Computed values

* YGaN2 (space group R-3m): PET-MAD-S 1.6 (machine-learned potential) lowest optical phonon frequency at Γ (imaginary shown as negative) 95.43 cm-1
* anti-Ruddlesden–Popper As₂Ca₄O: TPSS mh* (harmonic average over directions) 0.411 m₀
* Cu₂Na₂SeTe (space group P4mm): DFT (LDA) formation enthalpy -0.52 eV/atom
* Bi (space group P4/nmm), at 1.5 GPa: DFT (PBEsol) (remark: doubtful: the cell may not be fully relaxed) a 4.491 Å, cell parameter along the c axis 3.209 Å, density ρ 10.73 g/cm3, first-shell Bi bond distance (max.) 3.209 Å, change in cell volume -2.756 % [expt.: Bi (A7, R-3m) at ambient pressure: density 9.8 g/cm³ (293 K)]
* B₂CoFe (space group P2₁/m): revPBE theoretical bandgap 0.00 eV
* AlInV₆ (space group Pm-3): DFT (r2SCAN) net magnetic moment μ 0.47 μ_B/atom
* InGaSSe (space group P-6m2), at 4 GPa: PBE+D3(BJ) lowest optical phonon frequency at Γ (imaginary shown as negative) 31.54 cm-1
* BaHfO₆SnSr (space group P4/mmm): DFT (r2SCAN) electron effective mass 0.39 m₀
* WSSe (space group P3m1): optB88-vdW (remark: doubtful: it includes the strain energy of another functional's geometry) ΔE relative to the P-6m2 configuration -4.379 meV per atom
* GeSb₂Te₄, two-dimensional structure: HSE06@PBE theoretical Eg^dir 0.864 eV
* W3MoO12 (space group P4mm), -0.75% biaxial strain in the (001) plane: PET-MAD-S 1.6 (machine-learned potential) volume per atom 13.9 A^3/atom
* B₂NP (space group R3m): PET-MAD-S 1.6 (machine-learned potential) B0 224 GPa
* Al₇Cu₃Ir₂Ru₂ (space group P4mm): PET-OMAD-S (machine-learned potential) B0 168 GPa
* Li2TaNbO6 (space group R3), +2.4% uniaxial strain along [11-20], other dimensions held: DFT (PBEsol) electron effective mass 0.98 m₀
* Ba₂CoO₆V (space group Pmm2): DFT (PBEsol) net magnetic moment μ 0.30 μ_B/atom
* Al₄Co₂Ti (space group Cm), -0.75% uniaxial strain along [001]: DFT (r2SCAN) first-shell Co bond distance (max.) 3.134 Å, average lateral strain 0.251 %
* Si₂Sn (space group P3m1): GFN1-xTB (tight binding) B0 67 GPa
* FeGa₃ (space group P4₂/mnm), +1.2% biaxial strain in the (001) plane: PET-OMat-S (machine-learned potential) volume per atom 16.2 A^3/atom [expt.: unstrained FeGa3 (P42/mnm): volume 16.07 Å³/atom (diffraction)]
* Ge₅Si (space group P-3m1), -1% biaxial strain in the (0001) plane: DFT (PBEsol) (remark: without LO-TO splitting) ω_max(Γ) 395 cm-1
* MgSn2ZnO4 (space group P4mm): AM05 (remark: doubtful: it includes the strain energy of another functional's geometry) formation enthalpy -1.48 eV/atom
* AlLu₂O₆Sc (space group I4/m): SevenNet-0 (machine-learned potential) volume per atom 11.1 A^3/atom
* C₂N₂NbTi₅ (space group C2), -2% biaxial strain in the (001) plane: PET-OMat-S (machine-learned potential) strain energy per atom 12.94 meV per atom, mean in-plane stress (negative in compression) -8.978 GPa
* AlB₃N₄ (space group Pmm2): PET-OMAD-S+D3(BJ) (machine-learned potential) volume per atom 10.3 A^3/atom
* ScInSiGeO7 (space group P1), -1.2% biaxial strain in the (001) plane: r2SCAN+D3(BJ)-ATM theoretical bandgap 4.08 eV